First-principles data

According to PBEsol, a (110) surface slab of SnAuNi2 (about 9 Å thick) has a length of lattice vector a of 4.315 Å, a b of 6.102 Å, an average nearest-neighbour interatomic distance of 2.592 Å and a distance between the outermost atomic planes of 6.981 Å.
According to LDA, triclinic ordered Hf0.5Zr0.5Br3.5Cl0.5 (P1) has a volume per atom of 29.0 Å^3/atom.
At the HSE06@PBE level, thortveitite-type lutetium pyrosilicate shows a calculated electronic band gap of 6.62 eV. Experimentally, it has an optical gap of 7.15 eV (10 K, exciton peak in synchrotron VUV luminescence excitation).
According to PW91, the (0001) surface of C40 tantalum disilicide (6.6 Å film) has a calculated electronic band gap of 0.00 eV. Measurements on bulk TaSi2 (P6422) find a band gap of 0 eV (a metal, no gap).